Computed values

HSE gives a (001) film of Cu2S (about 8 Å thick, with Li for the outermost Cu) an ionization energy of 3.75 eV.
r²SCAN+rVV10 gives monoclinic GaIn$_2$AsP$_2$ (No. 9) a volume of 24.3 Å³/atom.
r²SCAN predicts that the (001) surface of rock-salt NaBr (Fm-3m) (15.1 Å film) has an ionization energy of 6.73 eV.
GGA-PBEsol predicts that a neutral P vacancy (site 1 of 5) in monoclinic Nb$_5$TaAsP$_5$ (No. 8) (36-atom supercell) has a mean outward shift of the defect site's first shell of neighbours of 0.009 Å and a largest shift of a host atom of 0.045 Å.
revPBE predicts that a (11$\bar{2}$0)-oriented surface of trigonal PdRb$_2$C$_2$ (No. 164) (film 8.0 angstroms in thickness) has a computed band gap of 0.78 eV. Experiment gives PdRb2C2 (P-3m1) an optical gap of 2.77 eV (at the absorption edge's inflection point, at an unstated temperature, by diffuse reflectance, on a powder).
PET-OMAD-S (machine-learned potential) predicts that orthorhombic GaIn$_2$NAs$_2$ (No. 44) has a bulk modulus of 73 GPa.
rev-vdW-DF2 gives a two-dimensional (2D) nanosheet of molysite (FeCl$_3$) (No. 148) (2L) (remark: not the ground state) a net magnetic moment of 1.25 μB/atom.
PET-OMat-S+D3(BJ) (machine-learned potential) predicts that neutral antisite In on the Ga sublattice in trigonal GaIn$_3$TeSe$_3$ (No. 156) (vs. pure elements, 32 atoms/cell) has a formation energy of 0.15 eV.
DFT-LDA predicts that a (10$\bar{1}$1)-oriented surface of rhombohedral CuPt (No. 166) (film 9.2 angstroms in thickness) has a density of states within about 0.2 eV of the Fermi level of 0.758 states/eV per atom.
GGA-PBEsol predicts that CoNi2RuSi8 (P4/mmm) has a computed band gap of 0.00 eV.
HSE predicts that the (11-20) surface of InGa3As2Sb2 (P3m1) (10.7 Å film) has an ionization energy of 5.02 eV.
PBE+D3(BJ) gives HfSSe (P-6m2) a lattice constant a of 3.569 Å and a lattice constant c of 12.33 Å.
GGA-PBEsol predicts that a (311)-oriented surface of Rh (film 6.8 angstroms in thickness) has a surface energy of 2.88 J/m2.
GGA-PBEsol predicts that monoclinic In$_4$PNAs$_2$ (No. 6) has a density of 5.682 g/cm³, a mean distance to the nearest neighbour of 2.381 Å, a mean distance from P to its 4 nearest neighbours of 2.550 Å and a mean distance from N to its 4 nearest neighbours of 2.278 Å.
rVV10 predicts that a two-dimensional (2D) nanosheet of rhombohedral ordered Sn$_{0.25}$Ge$_{0.75}$I$_2$ (No. 166) (1 monolayer) has an electron affinity of 4.02 eV.
GGA-PBEsol gives a (001)-oriented surface of TiSi2-type TiGe$_2$ (film 4.4 angstroms in thickness) a work function of 3.88 eV.
r²SCAN gives orthorhombic ZnMg$_3$Se$_2$S$_2$ (No. 65) (remark: doubtful: it includes the strain energy of another functional's geometry) an energy of mixing from Mg3ZnS4 and Mg3ZnSe4 in the Cmmm structure of 25.24 meV/atom.
DFT-LDA predicts that a two-dimensional (2D) nanosheet of monoclinic Ga$_2$AlLi$_3$S$_6$ (No. 5) (3L) has an ionization energy of 6.79 eV.
PBE+D3(BJ) gives a two-dimensional (2D) nanosheet of 4Hb-TaSe$_2$ (No. 194) (1 monolayer) a formation energy of -0.67 eV/atom.
r²SCAN predicts that a (101)-oriented surface of C11b MoGe$_2$ (film 15.5 angstroms in thickness) (remark: doubtful: it includes the strain energy of another functional's geometry) has a surface energy of 1.64 J/m2.
r²SCAN predicts that a (001)-oriented surface of Au (film 12.4 angstroms in thickness) has a density of states within about 0.2 eV of the Fermi level of 0.252 states/eV per atom.
rev-vdW-DF2 gives TiPtSe3Te (Pm) a volume of 22.5 Å³/atom.
PET-OMat-S (machine-learned potential) gives monoclinic Ir$_3$WO$_8$ (No. 10) a bulk modulus of 254 GPa.
PET-MAD-S 1.6+D3(BJ) (machine-learned potential) gives a two-dimensional (2D) nanosheet of monoclinic SnGeSb$_4$Te$_8$ (No. 8) (1 monolayer) a cleavage energy of 0.38 J/m2.
r²SCAN gives Bi2NbVO8 (I-4m2) a formation energy of -2.19 eV/atom.
GGA-PBEsol gives the (001) surface of Pt2Mo-type VNi2 (Immm) (3.8 Å film) a density of states within about 0.2 eV of the Fermi level of 2.038 states/eV per atom.
PET-MAD-S 1.6 (machine-learned potential) predicts that zinc-blende GaSb (F-43m) has a volume of 28.9 Å³/atom.
GGA-PBE gives a neutral N vacancy (next to 6 Zr) in trigonal Zr$_2$TiN$_3$ (No. 164) (24-atom supercell) a mean outward shift of the defect site's first shell of neighbours of 0.037 Å and a largest shift of a host atom of 0.037 Å.
GGA-PBE predicts that a (001)-oriented surface of monoclinic ZrO$_2$ (No. 14) (film 8.0 angstroms in thickness) (remark: doubtful: the cells may differ in a second way, such as a distortion that only some of them made, so their differences needn't come from the stated change) has a surface energy of 1.13 J/m2. In experiments on ZrO2 (monoclinic, P21/c), the mean surface energy is 2.9 J/m² (surface enthalpy, hydrated surface, averaged over facets, calorimetry on nanoparticles).
WC gives orthorhombic Au$_3$Li (No. 69) a density of states within about 0.4 eV of the Fermi level of 0.225 states/eV per atom.
HSEsol predicts that the (001) surface of diamond-cubic Ge (Fd-3m) (8.6 Å film, hydrogen-capped) has a computed band gap of 1.79 eV.
rSCAN gives the (110) surface of zinc-blende SiGe (F-43m) (9.8 Å film, hydrogen-capped) an electron affinity of 3.39 eV.